Within r2SCAN+rVV10, Tl$_{3}$Re$_{2}$OBr$_{10}$ (I4/mmm, tetragonal) is found to have an electric field gradient V$_{zz}$ at Re of 25.6 ×10²¹ V/m², an asymmetry parameter η of the Re EFG tensor of 0.44, a Re quadrupolar coupling constant C$_{Q}$ (absolute value) of 1199 MHz, a position of the highest-frequency peak in the rhenium NQR spectrum of 347 MHz, an electric field gradient V$_{zz}$ at O of -3.66 ×10²¹ V/m² and an asymmetry parameter η of the O EFG tensor of 0.14.
Within r2SCAN+rVV10, C$_{16}$H$_{9}$BCl$_{4}$F$_{2}$N$_{2}$O (P$\bar{1}$, triclinic) is found to have an electric field gradient V$_{zz}$ at B of -0.078 ×10²¹ V/m², an asymmetry parameter η of the B EFG tensor of 0.96, a B quadrupolar coupling constant C$_{Q}$ (absolute value) of 0.076 MHz, a position of the highest-frequency peak in the boron NQR spectrum of 0.044 MHz, an electric field gradient V$_{zz}$ at O of 16.8 ×10²¹ V/m² and an asymmetry parameter η of the O EFG tensor of 0.60.
Cs3U2O6(PO4) (C2/c) was studied in DFT-r2SCAN, where its electric field gradient V$_{zz}$ at P equals 0.71 ×10²¹ V/m² and its asymmetry parameter η of the P EFG tensor equals 0.11.
La4RhIn3 (P4/mmm) was studied in DFT-r2SCAN, where its electric field gradient V$_{zz}$ at Rh equals 1.55 ×10²¹ V/m² and its asymmetry parameter η of the Rh EFG tensor equals 0.00.
Within DFT-r2SCAN, Ca$_{12}$Pd$_{6}$Bi (Im$\bar{3}$, cubic) is found to have an electric field gradient V$_{zz}$ at Ca of 1.15 ×10²¹ V/m², an asymmetry parameter η of the Ca EFG tensor of 0.83, a Ca quadrupolar coupling constant C$_{Q}$ (absolute value) of 1.13 MHz, a position of the highest-frequency peak in the calcium NQR spectrum of 0.224 MHz, an electric field gradient V$_{zz}$ at Pd of 6.24 ×10²¹ V/m² and an asymmetry parameter η of the Pd EFG tensor of 0.40.
Mg3Rh2Ga (Fd-3m) was studied in DFT-r2SCAN, where its electric field gradient V$_{zz}$ at Ga equals -4.74 ×10²¹ V/m², its asymmetry parameter η of the Ga EFG tensor equals 0.00, its Ga quadrupolar coupling constant C$_{Q}$ (absolute value) equals 19.6 MHz and its position of the highest-frequency peak in the gallium NQR spectrum equals 9.79 MHz.
Within r2SCAN+rVV10, K₃Ac₃US₈ (R3̄m) is found to have an electric field gradient V$_{zz}$ at K of -1.02 ×10²¹ V/m², an asymmetry parameter η of the K EFG tensor of 0.52, a K quadrupolar coupling constant C$_{Q}$ (absolute value) of 1.49 MHz, a position of the highest-frequency peak in the potassium NQR spectrum of 0.777 MHz, an electric field gradient V$_{zz}$ at Ac of 21.0 ×10²¹ V/m² and an asymmetry parameter η of the Ac EFG tensor of 0.33.
K2SrNi(NO2)6 (Fm-3) was studied in r2SCAN+U, where its electric field gradient V$_{zz}$ at K equals 0.00 ×10²¹ V/m², its electric field gradient V$_{zz}$ at Sr equals 0.00 ×10²¹ V/m², its electric field gradient V$_{zz}$ at Ni equals 0.00 ×10²¹ V/m², its electric field gradient V$_{zz}$ at N equals -10.1 ×10²¹ V/m², its asymmetry parameter η of the N EFG tensor equals 0.31 and its N quadrupolar coupling constant C$_{Q}$ (absolute value) equals 4.99 MHz.
Within DFT-r2SCAN, Fr$_{2}$GeTe$_{3}$O$_{12}$ (R$\bar{3}$m, rhombohedral) is found to have an electric field gradient V$_{zz}$ at Fr of 3.60 ×10²¹ V/m², an asymmetry parameter η of the Fr EFG tensor of 0.00, an electric field gradient V$_{zz}$ at Ge of -1.62 ×10²¹ V/m², an asymmetry parameter η of the Ge EFG tensor of 0.00, a Ge quadrupolar coupling constant C$_{Q}$ (absolute value) of 7.66 MHz and a position of the highest-frequency peak in the germanium NQR spectrum of 1.28 MHz.
Within DFT-r2SCAN, TiNiH$_{3}$ (Cmcm, orthorhombic) is found to have an electric field gradient V$_{zz}$ at Ti of 1.89 ×10²¹ V/m², an asymmetry parameter η of the Ti EFG tensor of 0.79, a Ti quadrupolar coupling constant C$_{Q}$ (absolute value) of 11.3 MHz, a position of the highest-frequency peak in the titanium NQR spectrum of 2.25 MHz, an electric field gradient V$_{zz}$ at Ni of 1.90 ×10²¹ V/m² and an asymmetry parameter η of the Ni EFG tensor of 0.07.
Within DFT-r2SCAN, BaHgCr2O8 (R-3) is found to have an electric field gradient V$_{zz}$ at Ba of -5.77 ×10²¹ V/m², an asymmetry parameter η of the Ba EFG tensor of 0.00, a Ba quadrupolar coupling constant C$_{Q}$ (absolute value) of 32.9 MHz, a position of the highest-frequency peak in the barium NQR spectrum of 16.5 MHz, an electric field gradient V$_{zz}$ at Cr of 2.12 ×10²¹ V/m² and an asymmetry parameter η of the Cr EFG tensor of 0.00.
MoMnCo$_{2}$ (P4/mmm, tetragonal) was studied in DFT-r2SCAN, where its electric field gradient V$_{zz}$ at Mo equals -2.04 ×10²¹ V/m², its asymmetry parameter η of the Mo EFG tensor equals 0.00, its Mo quadrupolar coupling constant C$_{Q}$ (absolute value) equals 1.08 MHz, its position of the highest-frequency peak in the molybdenum NQR spectrum equals 0.325 MHz, its electric field gradient V$_{zz}$ at Mn equals 0.40 ×10²¹ V/m² and its asymmetry parameter η of the Mn EFG tensor equals 0.00.
Within DFT-r2SCAN, Pd$_{7}$SnP$_{2}$Te$_{2}$ (I4/mmm, tetragonal) is found to have an electric field gradient V$_{zz}$ at Sn of 5.19 ×10²¹ V/m², an asymmetry parameter η of the Sn EFG tensor of 0.00, an electric field gradient V$_{zz}$ at P of -3.62 ×10²¹ V/m², an asymmetry parameter η of the P EFG tensor of 0.00, an electric field gradient V$_{zz}$ at Te of -16.9 ×10²¹ V/m² and an asymmetry parameter η of the Te EFG tensor of 0.00.
C$_{5}$H$_{7}$ClNO$_{4}$PZn (P2$_{1}$/c, monoclinic) was studied in r2SCAN+rVV10, where its electric field gradient V$_{zz}$ at N equals 1.81 ×10²¹ V/m², its asymmetry parameter η of the N EFG tensor equals 0.45, its N quadrupolar coupling constant C$_{Q}$ (absolute value) equals 0.895 MHz, its position of the highest-frequency peak in the nitrogen NQR spectrum equals 0.772 MHz, its electric field gradient V$_{zz}$ at Zn equals -1.32 ×10²¹ V/m² and its asymmetry parameter η of the Zn EFG tensor equals 0.56.
SrTa2V2O11 (Cm) was studied in DFT-r2SCAN, where its electric field gradient V$_{zz}$ at Sr equals -6.20 ×10²¹ V/m², its asymmetry parameter η of the Sr EFG tensor equals 0.69, its Sr quadrupolar coupling constant C$_{Q}$ (absolute value) equals 45.7 MHz and its position of the highest-frequency peak in the strontium NQR spectrum equals 7.31 MHz.
C$_{2}$H$_{3}$N$_{3}$S (P2$_{1}$/c, monoclinic) was studied in r2SCAN+rVV10, where its electric field gradient V$_{zz}$ at S equals 16.0 ×10²¹ V/m², its asymmetry parameter η of the S EFG tensor equals 0.81, its S quadrupolar coupling constant C$_{Q}$ (absolute value) equals 26.9 MHz and its position of the highest-frequency peak in the sulfur NQR spectrum equals 14.8 MHz.
Fe$_{3}$Al$_{13}$ (R3c, rhombohedral) was studied in DFT-r2SCAN, where its electric field gradient V$_{zz}$ at Fe equals 3.07 ×10²¹ V/m² and its asymmetry parameter η of the Fe EFG tensor equals 0.07.
FeNi$_{2}$Zn (Pmmm, orthorhombic) was studied in DFT-r2SCAN, where its electric field gradient V$_{zz}$ at Fe equals 2.14 ×10²¹ V/m², its asymmetry parameter η of the Fe EFG tensor equals 0.92, its electric field gradient V$_{zz}$ at Ni equals -1.69 ×10²¹ V/m², its asymmetry parameter η of the Ni EFG tensor equals 0.33, its Ni quadrupolar coupling constant C$_{Q}$ (absolute value) equals 6.64 MHz and its position of the highest-frequency peak in the nickel NQR spectrum equals 3.38 MHz.
Within r2SCAN+rVV10, NdTeCl (P4/nmm, tetragonal) is found to have an electric field gradient V$_{zz}$ at Te of -9.18 ×10²¹ V/m², an asymmetry parameter η of the Te EFG tensor of 0.00, an electric field gradient V$_{zz}$ at Cl of 5.14 ×10²¹ V/m², an asymmetry parameter η of the Cl EFG tensor of 0.00, a Cl quadrupolar coupling constant C$_{Q}$ (absolute value) of 10.1 MHz and a position of the highest-frequency peak in the chlorine NQR spectrum of 5.07 MHz.
NiRh$_{2}$B$_{2}$ (C2/c, monoclinic) was studied in DFT-r2SCAN, where its electric field gradient V$_{zz}$ at Ni equals -1.76 ×10²¹ V/m², its asymmetry parameter η of the Ni EFG tensor equals 0.51, its Ni quadrupolar coupling constant C$_{Q}$ (absolute value) equals 6.90 MHz, its position of the highest-frequency peak in the nickel NQR spectrum equals 3.60 MHz, its electric field gradient V$_{zz}$ at Rh equals 1.30 ×10²¹ V/m² and its asymmetry parameter η of the Rh EFG tensor equals 0.74.
InW$_{4}$Se$_{8}$ (F$\bar{4}$3m, cubic) was studied in DFT-r2SCAN, where its electric field gradient V$_{zz}$ at In equals 1.94 ×10²¹ V/m², its asymmetry parameter η of the In EFG tensor equals 0.00, its In quadrupolar coupling constant C$_{Q}$ (absolute value) equals 36.2 MHz, its position of the highest-frequency peak in the indium NQR spectrum equals 6.04 MHz, its electric field gradient V$_{zz}$ at W equals 4.02 ×10²¹ V/m² and its asymmetry parameter η of the W EFG tensor equals 0.71.
Within DFT-r2SCAN, CaYPd6 (P-6m2) is found to have an electric field gradient V$_{zz}$ at Ca of 0.14 ×10²¹ V/m², an asymmetry parameter η of the Ca EFG tensor of 0.00, a Ca quadrupolar coupling constant C$_{Q}$ (absolute value) of 0.134 MHz, a position of the highest-frequency peak in the calcium NQR spectrum of 0.029 MHz, an electric field gradient V$_{zz}$ at Y of -0.29 ×10²¹ V/m² and an asymmetry parameter η of the Y EFG tensor of 0.00.
Within DFT-r2SCAN, CaNi2AsP (I4mm) is found to have an electric field gradient V$_{zz}$ at Ca of -0.53 ×10²¹ V/m², an asymmetry parameter η of the Ca EFG tensor of 0.00, a Ca quadrupolar coupling constant C$_{Q}$ (absolute value) of 0.526 MHz, a position of the highest-frequency peak in the calcium NQR spectrum of 0.113 MHz, an electric field gradient V$_{zz}$ at Ni of 1.77 ×10²¹ V/m² and an asymmetry parameter η of the Ni EFG tensor of 0.03.
FeIr$_{4}$CuGa$_{2}$ (P4/mmm, tetragonal) was studied in DFT-r2SCAN, where its electric field gradient V$_{zz}$ at Fe equals 0.75 ×10²¹ V/m², its asymmetry parameter η of the Fe EFG tensor equals 0.00, its electric field gradient V$_{zz}$ at Cu equals 0.49 ×10²¹ V/m², its asymmetry parameter η of the Cu EFG tensor equals 0.00, its Cu quadrupolar coupling constant C$_{Q}$ (absolute value) equals 2.62 MHz and its position of the highest-frequency peak in the copper NQR spectrum equals 1.31 MHz.
lithium metaniobate (C2/c, monoclinic) was studied in DFT-r2SCAN, where its electric field gradient V$_{zz}$ at Nb equals 4.92 ×10²¹ V/m², its asymmetry parameter η of the Nb EFG tensor equals 0.10, its Nb quadrupolar coupling constant C$_{Q}$ (absolute value) equals 38.0 MHz and its position of the highest-frequency peak in the niobium NQR spectrum equals 6.33 MHz. As measured, LiNbO3 (R3c) has a quadrupole coupling of 22.02 MHz (for Nb, for ⁹³Nb).
Within r2SCAN+rVV10, BaCdSbH (P4/nmm, tetragonal) is found to have an electric field gradient V$_{zz}$ at Sb of 3.22 ×10²¹ V/m², an asymmetry parameter η of the Sb EFG tensor of 0.00, a Sb quadrupolar coupling constant C$_{Q}$ (absolute value) of 42.3 MHz, a position of the highest-frequency peak in the antimony NQR spectrum of 12.7 MHz, an electric field gradient V$_{zz}$ at H of -0.08 ×10²¹ V/m² and an asymmetry parameter η of the H EFG tensor of 0.00.
Within DFT-r2SCAN, Nb$_{2}$Co$_{2}$InBi (I$\bar{4}$2d, tetragonal) is found to have an electric field gradient V$_{zz}$ at Nb of -3.08 ×10²¹ V/m², an asymmetry parameter η of the Nb EFG tensor of 0.98, a Nb quadrupolar coupling constant C$_{Q}$ (absolute value) of 23.8 MHz, a position of the highest-frequency peak in the niobium NQR spectrum of 3.64 MHz, an electric field gradient V$_{zz}$ at Co of 2.57 ×10²¹ V/m² and an asymmetry parameter η of the Co EFG tensor of 0.93.
Within DFT-r2SCAN, RaAu$_{2}$O$_{4}$ (I4$_{1}$/a, tetragonal) is found to have an electric field gradient V$_{zz}$ at Ra of 12.2 ×10²¹ V/m², an asymmetry parameter η of the Ra EFG tensor of 0.00, an electric field gradient V$_{zz}$ at O of -14.5 ×10²¹ V/m², an asymmetry parameter η of the O EFG tensor of 0.83, an O quadrupolar coupling constant C$_{Q}$ (absolute value) of 8.99 MHz and a position of the highest-frequency peak in the oxygen NQR spectrum of 2.44 MHz.
FeAsO (P21/c) was studied in DFT-r2SCAN, where its electric field gradient V$_{zz}$ at O equals 6.81 ×10²¹ V/m², its asymmetry parameter η of the O EFG tensor equals 0.38, its O quadrupolar coupling constant C$_{Q}$ (absolute value) equals 4.22 MHz and its position of the highest-frequency peak in the oxygen NQR spectrum equals 1.23 MHz.
Within DFT-r2SCAN, ScMn$_{6}$Sn$_{2}$Ge$_{4}$ (P6/mmm, hexagonal) is found to have an electric field gradient V$_{zz}$ at Sc of -0.98 ×10²¹ V/m², an asymmetry parameter η of the Sc EFG tensor of 0.00, a Sc quadrupolar coupling constant C$_{Q}$ (absolute value) of 5.24 MHz, a position of the highest-frequency peak in the scandium NQR spectrum of 1.12 MHz, an electric field gradient V$_{zz}$ at Mn of -5.42 ×10²¹ V/m² and an asymmetry parameter η of the Mn EFG tensor of 0.53.
Within r2SCAN+rVV10, Rb$_{4}$AsCl (I4$_{1}$/amd, tetragonal) is found to have an electric field gradient V$_{zz}$ at Rb of -5.45 ×10²¹ V/m², an asymmetry parameter η of the Rb EFG tensor of 0.43, a Rb quadrupolar coupling constant C$_{Q}$ (absolute value) of 17.6 MHz, a position of the highest-frequency peak in the rubidium NQR spectrum of 9.07 MHz, an electric field gradient V$_{zz}$ at As of -1.18 ×10²¹ V/m² and an asymmetry parameter η of the As EFG tensor of 0.00.
cubic Laves phase LuCo2 (Fd-3m) was studied in DFT-r2SCAN, where its electric field gradient V$_{zz}$ at Lu equals 0.00 ×10²¹ V/m², its electric field gradient V$_{zz}$ at Co equals -3.24 ×10²¹ V/m², its asymmetry parameter η of the Co EFG tensor equals 0.00, its Co quadrupolar coupling constant C$_{Q}$ (absolute value) equals 32.9 MHz and its position of the highest-frequency peak in the cobalt NQR spectrum equals 7.06 MHz.